Calculated properties

PET-OMat-S (machine-learned potential) run on Ti3Mo2Co (P4/mmm) finished: softest optical mode frequency at q = 0 (negative if unstable) = 77.58 cm-1
PBEsol run on scheelite-type BaWO4 (I41/a), +3% biaxial strain in the (001) plane, other dimensions held finished: softest optical mode frequency at q = 0 (negative if unstable) = 62.90 cm-1, average high-frequency dielectric constant = 3.406, polarization-averaged long-wavelength refractive index = 1.845, birefringence Δn (ne − no) = 0.002 [experimental value: unstrained BaWO4 (I41/a): refractive index = 1.84]
HSE06+D3 run on AlSiS3 (P-31m) finished: softest optical mode frequency at q = 0 (negative if unstable) = 149.7 cm-1
MACE-MPA-0 (machine-learned potential) run on Be2Sn2BiSb3 (C2) finished: softest optical mode frequency at q = 0 (negative if unstable) = 53.04 cm-1